Calculations on monoclinic ordered Zr0.5Hf0.5O2 (#4) with HSE yield a calculated band gap of 5.4 eV.
Calculations on a 2D sheet of WS2 (+2.4% biaxial strain in its plane) with HSE yield an electron affinity of 4.1 eV.
Calculations on trigonal MoSiC2 (#156) (+1.5% biaxial strain in the (0001) plane) with PET-OMat-S (machine-learned potential) yield an energy relative to the unstrained cell of 5.506 meV/atom and a mean in-plane stress, positive in tension of 4.829 GPa.
With PET-OMAD-S (machine-learned potential), we obtain for monoclinic YIn3Al2N6 (#8) a lowest optical phonon at the zone centre (negative if imaginary) of 82.25 cm⁻¹.
With PET-OMat-S+D3(BJ) (machine-learned potential), we obtain for tetragonal YAlGa2N4 (#82) a formation energy of -1.0 eV per atom.
Calculations on tetragonal SrCaTi2O6 (#121) with GGA-PBEsol yield a lowest optical phonon at the zone centre (negative if imaginary) of -87.75 cm⁻¹.
Calculations on tetragonal Ba2Ti2N3F3 (#115) with PET-MAD-S 1.6+D3(BJ) (machine-learned potential) yield a volume of 14 Å³ per atom.
Calculations on orthorhombic ZrSi2O6 (#21) (+3.6% biaxial strain in the (001) plane, other dimensions held) with GGA-PBE (remark: doubtful) yield a hole mass (harmonic mean over directions) of 2.726 m_e.
Calculations on orthorhombic WGe2SiO8 (#71) (-1.2% biaxial strain in the (001) plane) with PET-MAD-S 1.6 (machine-learned potential) yield a volume of 9 Å³ per atom.
With PET-OMAD-S (machine-learned potential), we obtain for geikielite (MgTiO3) (#148) (-1% biaxial strain in the (0001) plane) an energy relative to the unstrained cell of 2.563 meV/atom and a mean in-plane stress, positive in tension of -4.041 GPa.
Calculations on a 2D sheet of Mo2Nb2Se3Te5 with GGA-PBE (remark: doubtful) yield a work function of 4.7 eV.
Calculations on tetragonal ordered Hf0.75Ti0.25O2 (#123) with r²SCAN yield a formation energy of -3.5 eV per atom.
With GGA-PBE, we obtain for cubic Tb5Fe6Pb18 (#216) a lattice constant a of 14.32 Å.
Calculations on CoP3 (Im-3) (+1.5% biaxial strain in the (111) plane) with GGA-PBE (remark: doubtful) yield a density of states within about 0.4 eV of the Fermi level of 0.053 states/eV per atom.
Calculations on Si2GeC (P3m1) with DFT-LDA yield a formation energy of 0.3 eV per atom.
Calculations on tetragonal HfO2 (#141) with GGA-PBEsol yield a volume of 30 Å³ per atom. Experimentally, HfO2 (P21/c) has a volume of 11.53 Å³/atom (diffraction).